{"formula": "Nb3VS6", "sg": "#182", "xc": "r²SCAN+rVV10", "remark": "the magnetic order is undecided", "largest atomic moment [μB]": 1.76, "magnetisation [T]": 0.00, "size of the spin polarisation at Fermi level [%]": 0.00, "lead of parallel spins over the best other order [meV per magnetic atom]": -4}
{"formula": "Ti2AlC MAX phase", "sg": "#194", "xc": "r2SCAN", "shear modulus [GPa]": 124, "Young's modulus [GPa]": 290, "observed": "shear modulus = 119 GPa (polycrystal, 298 K, resonant ultrasound spectroscopy), Young's modulus = 270 GPa (ceramic)"}
{"formula": "VNiGa", "sg": "#99", "xc": "r2SCAN", "mean surface energy of the equilibrium shape [J/m²]": 1.69, "share of the equilibrium shape on its main form of face [%]": 37, "flatness of the equilibrium shape": 1, "elongation of the equilibrium shape": 1.08, "sphericity of the equilibrium shape": 0.93, "formation energy of a 5 nm particle [eV per atom]": -0.078}
{"formula": "K2Te2O5", "sg": "C2/c", "xc": "r2SCAN", "volume [Å³/atom]": 19.1}
{"formula": "Mn5Co6Al", "sg": "Cmmm", "case": "(010) surface", "xc": "RPBE", "adsorption energy of H by RPBE [eV]": -0.67, "adsorption energy of S by RPBE [eV]": -2.413, "adsorption energy of H less that of S by RPBE [eV]": 1.75}
{"formula": "Cs2ZrO(P2O7)", "sg": "#62", "xc": "HSE06", "theoretical band gap [eV]": 6.61}
{"formula": "CaScGaO4(10-11) slab", "sg": "#160", "xc": "r2SCAN", "surface energy [J/m2]": 0.83}
{"formula": "Y4BS3", "sg": "R-3m", "xc": "r²SCAN+rVV10", "formation energy [eV/atom]": -1.81}
{"formula": "FeB2O4", "sg": "Pbcn", "xc": "r2SCAN", "remark": "the magnetic order is undecided", "largest atomic moment [μB]": 3.29, "magnetisation [T]": 0.00, "lead of parallel spins over the best other order [meV per magnetic atom]": -62}
{"formula": "TiW7", "sg": "#123", "xc": "r2SCAN", "formation energy [eV/atom]": -0.07}
{"formula": "Sb4Se3S3", "sg": "#26", "case": "S interstitial (S_i)", "xc": "the study of a defect (r²SCAN+rVV10, against HSE06's band edges)", "defect's formation energy in mid-gap, under the growth that favours it [eV]": 0.94, "interstitial's formation energy in mid-gap, from its element [eV]": 0.88}
{"formula": "Pr2MgSi2(110) slab", "sg": "#127", "xc": "r2SCAN", "surface energy [J/m2]": 1.25}
{"formula": "AlTa2O6", "sg": "P42/mnm", "xc": "r2SCAN", "density [g/cm³]": 8.36, "energy above competing phases [meV/atom]": 34, "cohesive energy [eV/atom]": 7.13}
{"formula": "OsAsSe", "sg": "P21/c", "case": "neutral Se vacancy, Se-rich", "xc": "r2SCAN", "formation energy [eV]": 4.17}
{"formula": "Bi8ScIr7O32", "sg": "#1", "xc": "r²SCANh", "volume [Å³/atom]": 12.7}
{"formula": "CrP2 (chromium diphosphide)", "sg": "#12", "xc": "the RPA on formation and cohesion (on r²SCAN's orbitals)", "formation energy by the RPA [eV per atom]": -0.41, "cohesive energy by the RPA [eV per atom]": 3.85}
{"formula": "Ba2Nb15O32(01-18) slab", "sg": "#148", "xc": "r2SCAN", "remark": "perhaps lowered by a distortion", "surface energy [J/m2]": 1.22}
{"formula": "HfZr4N5", "sg": "#87", "case": "neutral N vacancy (V_N)", "xc": "r²SCAN with the RPA's correction", "energy of a vacancy of N with the RPA's correction [eV]": 3.33}
{"formula": "Li3IrO4", "sg": "#65", "xc": "a learned potential, on slabs that it relaxed and DFT didn't", "mean surface energy of the equilibrium shape, from slabs that a learned potential relaxed and DFT didn't [J/m²]": 1.148, "share of the equilibrium shape on its main form of face, from slabs that a learned potential relaxed and DFT didn't [%]": 34, "flatness of the equilibrium shape, from slabs that a learned potential relaxed and DFT didn't": 1.27, "elongation of the equilibrium shape, from slabs that a learned potential relaxed and DFT didn't": 1.11, "sphericity of the equilibrium shape, from slabs that a learned potential relaxed and DFT didn't": 0.91}
{"formula": "HgCd3Te4", "sg": "I-42m", "case": "(102) surface", "xc": "the study of adsorption in HSE06+D4 (starting from r²SCAN+rVV10's structures)", "adsorption energy of O by HSE06+D4 [eV]": 2.24, "adsorption energy of S by HSE06+D4 [eV]": 0.64, "adsorption energy of O less that of S by HSE06+D4 [eV]": 1.594}
{"formula": "Rb2CN2", "sg": "C2/m", "xc": "r²SCAN+rVV10", "net magnetic moment [μB/atom]": 0.00}
{"formula": "Mg4Hg3In", "sg": "#47", "xc": "r2SCAN", "net magnetic moment [μB/atom]": 0.00}
{"formula": "CdZnSe2", "sg": "P-4m2", "xc": "HSE06", "theoretical least direct gap [eV]": 1.77, "theoretical band gap with spin-orbit coupling [eV]": 1.63, "density [g/cm³]": 5.37, "energy above competing phases [meV/atom]": 14, "observed": "CdZnSe2 (alloy, F-43m): band gap = 2.1 eV (experimental value quoted from Adachi's 2009 compilation)"}
{"formula": "Mg8Ge7CAs12P4", "sg": "#1", "xc": "r²SCANh", "formation energy [eV/atom]": -0.28}
{"formula": "Ti5Ga3O", "sg": "#193", "xc": "r2SCAN", "remark": "the magnetic order is undecided", "largest atomic moment [μB]": 0.34, "magnetisation [T]": 0.00, "size of the spin polarisation at Fermi level [%]": 0.00, "lead of parallel spins over the best other order [meV per magnetic atom]": -3}
{"formula": "AsTeSe2", "sg": "P1", "xc": "r²SCAN+D4", "volume [Å³/atom]": 33.6}
{"formula": "Cu16ScIn7Al8Se16S16", "sg": "#1", "xc": "r²SCANh", "volume [Å³/atom]": 21.3}
{"formula": "NiTaO4", "sg": "#109", "xc": "r2SCAN", "net magnetic moment [μB/atom]": 0.17}
{"formula": "HgIn2Se4", "sg": "I-4", "xc": "r²SCAN+rVV10", "theoretical band gap [eV]": 0.98, "observed": "band gap = 1.45 eV"}
{"formula": "Ta6S", "sg": "#2", "xc": "r2SCAN", "bulk modulus [GPa]": 206}
{"formula": "Ca2AgSi2", "sg": "#12", "case": "face: (0 1 0)", "xc": "r2SCAN", "surface energy of the lowest termination of (010) [J/m²]": 1.01}
{"formula": "ScPd2Ga", "sg": "#225", "xc": "r2SCAN", "elongation of the equilibrium shape": 1, "flatness of the equilibrium shape": 1, "mean surface energy of the equilibrium shape [J/m²]": 1.295, "formation energy of a 5 nm particle [eV per atom]": -0.715, "sphericity of the equilibrium shape": 0.92}